We ran DFT-r2SCAN on Y<sub>2</sub>Ga<sub>2</sub>Ti<sub>2</sub>N (I4/mmm) and found that its cell volume per atom is 22.2 Å3/atom.
When In<sub>2</sub>GaAlSb<sub>2</sub>As<sub>2</sub> (Cm) is calculated with DFT-r2SCAN, the cell volume per atom is 28.7 Å3/atom.
We ran DFT-r2SCAN on Zr<sub>5</sub>W<sub>3</sub> (P4/mmm) and found that its cell volume per atom is 20.0 Å3/atom.
As measured, RhSn (P213) at ambient pressure has a volume of 16.92 Å³/atom (diffraction). We ran DFT-r2SCAN on RhSn (P2<sub>1</sub>3) (under an applied pressure of 3 GPa) and found that its cell volume per atom is 16.9 Å3/atom.
We ran DFT-PBEsol on CsGdO<sub>2</sub> (P6<sub>3</sub>/mmc) (+3% isotropic strain within the (0001) plane) and found that its cell volume per atom is 19.4 Å3/atom.
When In<sub>3</sub>PBi<sub>2</sub> (P4/mmm) is calculated with DFT-PBEsol, the cell volume per atom is 25.2 Å3/atom.
When ScZrBi (P4/nmm) is calculated with PET-OMat-S (machine-learned potential), the cell volume per atom is 24.8 Å3/atom.
When Cu<sub>2</sub>Ni<sub>3</sub>Sn<sub>2</sub> (C2/m) is calculated with DFT-r2SCAN, the cell volume per atom is 15.7 Å3/atom.
We ran DFT-r2SCAN on Mg2Ti4CN (P-3m1) and found that its cell volume per atom is 15.0 Å3/atom.
We ran DFT-PBEsol on W<sub>5</sub>Co<sub>2</sub>Ni<sub>5</sub> (C2/m) and found that its cell volume per atom is 12.5 Å3/atom.
When NbCo<sub>6</sub>Ni<sub>5</sub> (Cmmm) is calculated with DFT-HSE06 (remark: doubtful), the cell volume per atom is 12.4 Å3/atom.
We ran DFT-r2SCAN on LuScNb<sub>2</sub>Si<sub>2</sub> (Pmma) and found that its cell volume per atom is 19.2 Å3/atom.
We ran DFT-HSE06 on Y<sub>3</sub>PdIn<sub>5</sub> (P-62m) (+0.75% uniaxial deformation along [1-100]) and found that its cell volume per atom is 24.1 Å3/atom.
We ran DFT-r2SCAN on CaCrRh<sub>2</sub> (P4/mmm) (remark: doubtful) and found that its cell volume per atom is 16.4 Å3/atom.
We ran WC on LiSbF6 (Fm-3m) and found that its cell volume per atom is 15.5 Å3/atom.
We ran LAK on Mg<sub>2</sub>InSbO<sub>6</sub> (R3) (+2% uniaxial deformation along [0001]) and found that its cell volume per atom is 11.5 Å3/atom.